Computed values

Task: estimate the MACE-MPA-0 (machine-learned potential) result for Cr₃Si (Fm3̄m, cubic).
Answer: volume 11 Å³ per atom
Experimentally, Cr3Si (Pm-3n) has a volume of 11.81 Å³/atom (diffraction).

Q: What does SevenNet-0 (machine-learned potential) give for TiMoSi2 (Pmn21)?
A: The volume is 14 Å³ per atom.

Q: What does PET-MAD-S 1.6 (machine-learned potential) give for CsCuC₂ (P4₂/mmc, tetragonal)?
A: The volume is 28 Å³ per atom.

Task: estimate the rev-vdW-DF2 result for BaPtSn (P6̄m2, hexagonal).
Answer: volume 29 Å³ per atom

Q: What does DFT-r2SCAN give for Zn₃Cd₂In₂S₈ (F222, orthorhombic)?
A: The volume is 23 Å³ per atom.

Q: What does DFT (LDA) give for ilmenite-type ZnGeO3 (R-3)?
A: The volume is 10 Å³ per atom.

Task: estimate the DFT-r2SCAN result for Hg2Mg2Se3Te (P-4m2).
Answer: volume 29 Å³ per atom

Task: estimate the DFT-r2SCAN result for Ga₂AlSb₃ (I4̄m2, tetragonal) (+2.4% uniaxial strain along [100]).
Answer: volume 29 Å³ per atom

Task: estimate the r2SCAN+D3(BJ) result for ordered Rb₂Se₀.₅Te₀.₅ (R3̄m, rhombohedral).
Answer: volume 47 Å³ per atom

Task: estimate the DFT-PBEsol result for Ba₂RuZnO₆ (Fm3̄m, cubic) (remark: not the ground state).
Answer: volume 13 Å³ per atom

Q: What does DFT-HSE06 give for Ca₄P₂IBr (P2/m, monoclinic)?
A: The volume is 29 Å³ per atom.

Task: estimate the DFT-PBEsol result for BN (F4̄3m, cubic) (-2.4% uniaxial strain along [001]).
Answer: volume 6 Å³ per atom
In experiments on unstrained BN (F-43m), the volume is 5.91 Å³/atom (diffraction).

Q: What does SevenNet-l3i5 (machine-learned potential) give for MgTi₂Ir₃ (P4/mmm, tetragonal)?
A: The volume is 15 Å³ per atom.

Task: estimate the SevenNet-0 (machine-learned potential) result for CsRbK2I4 (P2/m) (at 2 GPa).
Answer: volume 44 Å³ per atom

Q: What does MACE-MPA-0 (machine-learned potential) give for CdLaCuGa₂ (I4̄m2, tetragonal)?
A: The volume is 21 Å³ per atom.

Q: What does MACE-MPA-0 (machine-learned potential) give for MgCd2ZnSO3 (Pm)?
A: The volume is 16 Å³ per atom.

Task: estimate the rev-vdW-DF2 result for MoP (P-6m2).
Answer: volume 14 Å³ per atom
In experiments on MoP (P-6m2), the volume is 14.35 Å³/atom (diffraction).

Q: What does DFT-r2SCAN give for Ag₂CdSiSe₄ (I4̄2m, tetragonal) (+0.5% uniaxial strain along [001])?
A: The volume is 26 Å³ per atom.

Task: estimate the bond-order (force field) result for CdZnTe2 (Pmm2) (+1% biaxial strain in the (001) plane).
Answer: volume 31 Å³ per atom

Q: What does SevenNet-0 (machine-learned potential) give for NaBaTa₂O₆ (P4/mmm, tetragonal)?
A: The volume is 13 Å³ per atom.

Q: What does DFT-PBEsol give for IrCuAl₃ (I4mm, tetragonal)?
A: The volume is 14 Å³ per atom.

Q: What does DFT-r2SCAN give for Ge2Si2C (R3m) (-1.2% biaxial strain in the (0001) plane)?
A: The volume is 17 Å³ per atom.

Q: What does r2SCAN+SOC give for Pb₂SnSe₂Te (P3̄m1, trigonal) (+1.5% biaxial strain in the (10-10) plane)?
A: The volume is 31 Å³ per atom.

Q: What does r2SCAN-L give for Y2TeH4 (R-3m)?
A: The volume is 14 Å³ per atom.